DFT results

According to r²SCAN, UFeGa5 (P4/mmm) has a maximum local magnetic moment of 2.26 μ_B, a net magnetization of 0.00 T, a modulus of the electron spin polarization P(EF) of 0.0 % and an E(lowest non-FM order) − E(FM) of -215 meV per magnetic atom.
At the r²SCAN level, Cu2Be7Te8 (Pm) shows a magnetic moment of 0.00 μB per atom.
At the r²SCAN level, Hf6CuGa2 (P-62m) shows a magnetic moment of 0.00 μB per atom.
At the LAK level, Li4SrP2 (R-3m) shows a formation energy of -0.93 eV per atom.
At the r2SCAN+rVV10 level, FeSbS3 (Pm) shows a cell volume per atom of 21.6 A^3/atom.
According to r2SCAN+rVV10, CrSiSe3 (R-3) has a magnetic moment of 0.00 μB per atom.
According to PBE, MoCoP (Pnma) has a density of 8.46 g/cm^3, a decomposition energy ΔEd (compound minus competing phases) of -106 meV atom⁻¹, a cohesive energy per atom of 5.57 eV per atom and a DOS(EF) of 0.47 per eV per atom.
At the r²SCAN level, SrGaSn2 (P4/nmm) shows a cell volume per atom of 29.1 A^3/atom.
According to PBE, GeSiTe3 (F-43m) has a cell volume per atom of 56.3 A^3/atom.
According to r²SCAN, double perovskite Ba2YBiO6 has a r2SCAN electronic dielectric constant of 4.31.
At the r²SCAN level, RbCaSb (P4/nmm) shows a cell volume per atom of 41.1 A^3/atom.
At the r²SCAN level, Ca3Ir4Sn4 (I-43m) shows a formation energy of -0.56 eV per atom.
At the r²SCAN level, GeSi4 (I4_1/a) shows a magnetic moment of 0.00 μB per atom.
According to PET-MAD, harmonic (on a structure that the potential relaxed and DFT didn't), GeSi2O6 (I-42m) has a lowest Γ-point optical phonon frequency from a machine-learned potential (negative if imaginary) of 87 1/cm, an ω_max(Γ) (MLIP, no LO-TO splitting) of 1105 1/cm, a minimum phonon frequency over cell-doubling q-points with a machine-learned interatomic potential (negative values denote imaginary frequencies) of 61 1/cm, a most negative phonon frequency (MLIP, 0 if no imaginary modes) of 0 1/cm, a MLIP maximum phonon frequency of 1167 1/cm and an average phonon frequency from a machine-learning interatomic potential of 510 1/cm.
At the r²SCAN level, TlSr2TaO6 (I4/m) shows a density of 7.79 g/cm^3, a decomposition energy ΔEd (compound minus competing phases) of 20 meV atom⁻¹ and a cohesive energy per atom of 5.72 eV per atom.
At the HSE06 level, Sc2Al2CO4 (R3m) shows a calculated minimum direct energy gap of 2.94 eV.
According to PBE, schreibersite (triiron phosphide) has a density of 7.37 g/cm^3, a decomposition energy ΔEd (compound minus competing phases) of -3 meV atom⁻¹, a cohesive energy per atom of 4.92 eV per atom and a DOS(EF) of 0.80 per eV per atom. Experimentally, it has a density of 7.21 g/cm³ (X-ray).
According to r²SCAN, NiAs-type CrSe (P63/mmc) has a maximum local magnetic moment of 3.71 μ_B, a net magnetization of 1.21 T, a modulus of the electron spin polarization P(EF) of 100 % and an E(lowest non-FM order) − E(FM) of 28 meV per magnetic atom. When it is measured, the ordered moment is 2.9 μB (powder, for Cr, in the basal plane, neutron diffraction).
According to r2SCAN+rVV10, Tl2CuRhBr6 (Fm-3m) has a density of 6.68 g/cm^3, a decomposition energy ΔEd (compound minus competing phases) of 47 meV atom⁻¹ and a cohesive energy per atom of 2.97 eV per atom.
At the r²SCAN level, SrRhIrSi2 (I-4m2) shows a formation energy of -0.98 eV per atom.
At the r²SCAN level, LuAlF6 (Imma) shows a density of 3.55 g/cm^3, a decomposition energy ΔEd (compound minus competing phases) of 62 meV atom⁻¹ and a cohesive energy per atom of 5.72 eV per atom.
At the r²SCAN level, K4Mn5Fe3As8 (C222) shows a density of 4.35 g/cm^3, a cohesive energy per atom of 3.36 eV per atom and a DOS(EF) of 0.403 per eV per atom.
At the r²SCAN level, HfWN3 (Cmcm) shows a cell volume per atom of 10.5 A^3/atom.
According to r2SCAN+rVV10, H2TeO4 (metatelluric acid) (P2_1/c) has a cell volume per atom of 9.4 A^3/atom.
According to HSE06, wurtzite GaP (P63mc) has a calculated minimum direct energy gap of 2.17 eV. In experiments on GaP (P63mc), the band gap is 2.19 eV (nanostructure, film, 10 K, photoluminescence excitation).
At the r2SCAN+U with independent particles and HSE06's gap level, brannerite-type manganese metavanadate (gap: HSE06, wavelength: 589, thickness: 500) shows an ε∞ (IPA) of 6.03.
At the r²SCAN level, Cs2NaTaS4 (Fddd) shows a density of 3.44 g/cm^3, a decomposition energy ΔEd (compound minus competing phases) of 26 meV atom⁻¹ and a cohesive energy per atom of 4.23 eV per atom.
According to PBEsol, OsO2 (osmium dioxide) (C2/m) has a cell volume per atom of 10.3 A^3/atom. Experimentally, OsO2 (P42/mnm) has a volume of 10.75 Å³/atom (diffraction).
According to r²SCAN, LuHO (lutetium oxyhydride) (P4/nmm) has a density of 8.38 g/cm^3 and a cohesive energy per atom of 5.50 eV per atom.
At the PBE level, NdIrCuGe2 (P4/nmm) shows an incompressibility of 118 GPa.
According to r²SCAN, RbAl(SeO4)2 (C2/m) has a formation energy of -1.42 eV per atom.
According to PBE, K2LiAlH6 (Fm-3m) has a calculated minimum direct energy gap of 2.91 eV.